Simulation summary

Compound & Space group & Case & Theory & Remark & Formation enthalpy [eV] & experiment \\
\hline
MnP-type tungsten phosphide & Pnma, orthorhombic & neutral P monovacancy, phosphorus-rich, 32 atoms/cell & PET-OMAD-S (machine-learned potential) & - & 3.34 & - \\
3C-silicon carbide & F4̄3m, cubic & neutral H at an interstitial site, silicon-rich, 54 atoms/cell & DFT (PBE) & - & 2.59 & - \\
platinum & - & neutral vacancy, 27-atom supercell, referenced to the pure elements & r2SCAN meta-GGA & - & 0.64 & Pt (Fm-3m): vacancy formation energy 1.35 eV (by positron annihilation) \\
GeSi3O8 & Immm & neutral Ge-on-Si antisite (site 2 of 2), 36-atom cell, from the pure elements & DFT (PBEsol) & doubtful: it includes the strain energy of another functional's geometry & 2.97 & - \\
ordered Zr₀.₂₅Ti₀.₇₅O₂ & Cm, monoclinic & neutral H at an interstitial site, 36-atom supercell, referenced to the pure elements & AM05 & doubtful: it includes the strain energy of another functional's geometry & 0.36 & - \\
B₂NP & P3m1, trigonal & neutral B monovacancy (3-fold site), 36-atom supercell, referenced to the pure elements & DFT (PBE) & - & -0.01 & - \\
ordered Hg₀.₅Zn₀.₅S & P3m1, trigonal & neutral Zn-on-Hg antisite defect, 36-atom supercell, referenced to the pure elements & DFT (PBE) & - & -1.38 & - \\
ordered Mg₀.₄Cd₀.₆O & C2/m, monoclinic & neutral Mg monovacancy, 30-atom supercell, referenced to the pure elements & MACE-MPA-0 (machine-learned potential) & - & 5.90 & - \\
zirconium mononitride & I4/mmm, tetragonal & neutral H at an interstitial site, biaxially strained by -0.75% in the (001) plane, supercell of 32 atoms, zirconium-rich & DFT (PBE) & - & 1.47 & - \\
rhombohedral Sb2Se3 & R-3m & neutral Se vacancy (6-fold site), 35-atom cell, Se-rich & vdW-DF-cx & doubtful: it includes the strain energy of another functional's geometry & 1.78 & - \\
Pt2SSe2Te & Pm & neutral H interstitial, 24-atom cell, from the pure elements & rev-vdW-DF2 & doubtful: it includes the strain energy of another functional's geometry & 0.86 & - \\
ordered Ge₀.₅Si₀.₅O₂ & C222₁, orthorhombic & neutral Ge-on-Si antisite defect, 24-atom supercell, referenced to the pure elements & SevenNet-l3i5 (machine-learned potential) & - & 3.50 & - \\
CsCl-type AlIr & - & neutral Al monovacancy, iridium-rich, 32 atoms/cell & r2SCAN meta-GGA & - & -0.16 & - \\
D019 Ni₃Sn & - & neutral Sn monovacancy, nickel-rich, 24 atoms/cell & DFT (PBE) & - & 2.36 & - \\
InGa3TeSe3 & P1 & neutral Se vacancy (site 6 of 6), 32-atom cell, from the pure elements & PBE+D3(BJ) & - & 2.13 & - \\
ordered InSe₀.₅S₀.₅ & R3m, rhombohedral & neutral Se monovacancy, 28-atom supercell, referenced to the pure elements & DFT-LDA & doubtful: it includes the strain energy of another functional's geometry & 2.19 & - \\
YSc4InN6 & C2 & neutral F interstitial, 36-atom cell, from the pure elements & r2SCAN meta-GGA & - & 0.70 & - \\
ordered CdTe₀.₅Se₀.₅ & C222, orthorhombic & neutral Cd monovacancy, in-plane biaxial strain of -3.6%, (110) orientation (pseudocubic {100}), 32-atom simulation cell, elemental phases as reference & DFT (PBEsol) & - & 2.43 & - \\
HfCo2 & Fd-3m & neutral H interstitial, 24-atom cell, Hf-rich & DFT (PBEsol) & - & 0.11 & - \\
dipotassium monofluorophosphate & Pnma, orthorhombic & neutral K monovacancy (8-fold site), 28-atom supercell, referenced to the pure elements & SevenNet-0 (machine-learned potential) & - & 3.98 & - \\
ZrSSe & - & neutral Se monovacancy (site 2 of 3) in a sheet, 24-atom supercell, referenced to the pure elements & PW91 & doubtful: it includes the strain energy of another functional's geometry & 2.70 & - \\
Na2Au & I4/mcm & neutral Na vacancy, 24-atom cell, Na-rich & MACE-MPA-0 (machine-learned potential) & - & 0.61 & - \\
Ge2SeTe & P3m1 & neutral Ge vacancy (site 6 of 6), 36-atom cell, from the pure elements & LAK & doubtful: it includes the strain energy of another functional's geometry & 0.13 & - \\
ordered CdS₀.₅Se₀.₅ & P4̄m2, tetragonal & neutral Se monovacancy, 32-atom supercell, referenced to the pure elements & PET-OMat-S (machine-learned potential) & - & 2.65 & - \\
CdSnO3 & C2/m & neutral Sn vacancy, 30-atom cell, from the pure elements & rSCAN & doubtful: it includes the strain energy of another functional's geometry & 10.94 & - \\
MoSi₃C₄ & P3m1, trigonal & neutral C monovacancy (site 3 of 4), 32-atom supercell, referenced to the pure elements & DFT (PBE) & doubtful: it includes the strain energy of another functional's geometry & 0.68 & - \\
Al₃As₂Sb & P3m1, trigonal & neutral Al monovacancy (next to 4 As), 24-atom supercell, referenced to the pure elements & PET-OMAD-S (machine-learned potential) & - & 3.40 & - \\
ordered In₀.₅Ga₀.₅Te & P4/mmm, tetragonal & neutral Ga-on-Te antisite defect (next to 4 Ga and 2 In), 32-atom supercell, referenced to the pure elements & PET-OMAD-S (machine-learned potential) & - & 0.99 & - \\
InBSbAs & P3m1, trigonal & neutral As-on-Sb antisite defect, 36-atom supercell, referenced to the pure elements & DFT (PBE) & - & 0.19 & - \\
spinel cadmium indate & - & neutral H at an interstitial site, 28-atom supercell, referenced to the pure elements & r2SCAN meta-GGA & doubtful & 0.95 & - \\
YInN₂ & R3̄m, rhombohedral & neutral O at an interstitial site, 28-atom supercell, referenced to the pure elements & WC & doubtful: it includes the strain energy of another functional's geometry & 0.22 & - \\
HfZrTi₄N₆ & C2/m, monoclinic & neutral N monovacancy (next to 1 Hf, 3 Ti and 2 Zr), 24-atom supercell, referenced to the pure elements & DFT-LDA & doubtful: it includes the strain energy of another functional's geometry & 4.07 & - \\